1. dimanganese boride (Mn₂B) (space group I4/mcm): DFT-PBEsol formation energy per atom -0.50 eV per atom [measured: formation enthalpy -91.6 kJ/mol (tetragonal, 298 K)]
2. PbZnS₂ (space group P4̄m2): PET-OMat-S (machine-learned potential) formation energy per atom -0.50 eV per atom
3. TaSiC₂ (space group P4̄m2): r2SCAN+SOC (remark: doubtful: it includes the strain energy of another functional's geometry) formation energy per atom -0.08 eV per atom
4. Zr2CN (space group P-6m2): DFT-PBEsol formation energy per atom -1.31 eV per atom
5. MoAg (space group Pmma): DFT-r2SCAN formation energy per atom 0.54 eV per atom
6. NbRuRhAl (space group P4mm): vdW-DF2 (remark: doubtful: it includes the strain energy of another functional's geometry) formation energy per atom -0.55 eV per atom
7. HfZrC₂ (space group I4₁/amd): DFT (LDA) formation energy per atom -0.99 eV per atom
8. Sn₃PbTe₄ (space group Pm3̄m): DFT-r2SCAN (remark: doubtful: it includes the strain energy of another functional's geometry) formation energy per atom -0.31 eV per atom
9. tetragonal lead(II) titanate (space group P4mm): DFT-r2SCAN formation energy per atom -2.59 eV per atom [measured: formation enthalpy -1191 kJ/mol (single crystal, 298 K, Knudsen effusion mass spectrometry with DSC heat capacities)]
10. TiHfCP (space group P4/mmm): DFT-r2SCAN formation energy per atom -0.80 eV per atom
11. Sn2CuIn (space group P-6m2): DFT-PBEsol formation energy per atom 0.09 eV per atom
12. WMo₅Pt₂ (space group P4̄m2): PET-OMat-S (machine-learned potential) formation energy per atom -0.10 eV per atom
13. AgRh3 (space group Pm-3m): DFT-PBEsol formation energy per atom 0.30 eV per atom
14. BaSn₅ (space group P6/mmm): DFT-PBE formation energy per atom -0.24 eV per atom
15. ZrTa₃C₄ (space group Pmmm): WC (remark: doubtful: it includes the strain energy of another functional's geometry) formation energy per atom -0.76 eV per atom
16. TaInS₂ (space group P6̄m2): DFT-PBEsol formation energy per atom -0.96 eV per atom
17. GaB₂P₃ (space group P3m1): DFT-PBEsol formation energy per atom -0.20 eV per atom
18. SrSi2 (space group P-3m1): DFT-r2SCAN formation energy per atom -0.42 eV per atom [measured: SrSi2 (I41/amd): formation enthalpy -120.9 kJ/mol (298 K, Knudsen effusion mass spectrometry and weight loss)]
19. cubic perovskite rubidium magnesium trifluoride: PET-MAD-S 1.6+D3(BJ) (machine-learned potential) formation energy per atom -3.61 eV per atom
20. CdCS₃ (space group R3̄c): DFT-r2SCAN formation energy per atom -0.09 eV per atom
21. Rb₂PdF₆ (space group Fm3̄m): DFT-r2SCAN formation energy per atom -2.35 eV per atom
22. KYS₂ (space group R3̄m): DFT-PBE formation energy per atom -1.96 eV per atom
23. MoVC (space group P3m1): PET-OMat-S (machine-learned potential) formation energy per atom -0.35 eV per atom
24. Ta₃Ru₂W (space group P4/mmm): DFT (LDA) (remark: doubtful: it includes the strain energy of another functional's geometry) formation energy per atom -0.25 eV per atom
25. GaBP₂ (space group R3m): DFT-r2SCAN (remark: doubtful: it includes the strain energy of another functional's geometry) formation energy per atom -0.23 eV per atom
26. Ca₃Tl₂Cd (space group P3̄m1): DFT-r2SCAN (remark: doubtful: it includes the strain energy of another functional's geometry) formation energy per atom -0.48 eV per atom
27. Pt₂CuAg (space group P4/mmm): DFT-r2SCAN formation energy per atom -0.01 eV per atom
28. TiMo2 (space group I4/mmm): DFT-PBEsol formation energy per atom -0.17 eV per atom
29. Nb2TiC3 (space group Immm): DFT-PBEsol formation energy per atom -0.76 eV per atom
30. AlGa₂N₂P (space group I4̄m2): SevenNet-0 (machine-learned potential) formation energy per atom -0.51 eV per atom
31. NbMo₅Pt₂ (space group P4̄m2): DFT-PBEsol formation energy per atom -0.18 eV per atom
32. Pt₂In₃ (space group P3̄m1): DFT-PBE (remark: doubtful: it includes the strain energy of another functional's geometry) formation energy per atom -0.42 eV per atom